{"formula": "Ni2Ge", "sg": "P6_3/mmc, No. 194", "xc": "DFT (PBE)", "V/N [Å³ per atom]": 12.0}
{"formula": "GeSSe", "sg": "P3m1, No. 156", "xc": "optB88-vdW", "V/N [Å³ per atom]": 22.1}
{"formula": "C40 VSi2", "experiment": "volume 12.82 Å³/atom (diffraction)", "xc": "DFT (PBE)", "V/N [Å³ per atom]": 12.8}
{"formula": "Ga8N5P3", "sg": "P3m1, No. 156", "case": "-1.5% (0001) biaxial strain", "xc": "DFT (PBE)", "V/N [Å³ per atom]": 14.5}
{"formula": "Pd4ZrCaAs2", "sg": "R-3m, No. 166", "case": "under an applied pressure of 2 GPa", "xc": "DFT (PBEsol)", "V/N [Å³ per atom]": 17.0}
{"formula": "BaSrNbTiO6", "sg": "P4mm", "case": "+1.2% biaxial strain in the (001) plane", "xc": "SevenNet-0 (machine-learned potential)", "V/N [Å³ per atom]": 13.6}
{"formula": "Cd5STe4", "sg": "R3m", "xc": "PET-MAD-S 1.6 (machine-learned potential)", "V/N [Å³ per atom]": 33.1}
{"formula": "W2Ta", "sg": "Fmmm, No. 69", "case": "+1% [100] uniaxial strain", "xc": "SevenNet-l3i5 (machine-learned potential)", "V/N [Å³ per atom]": 16.8}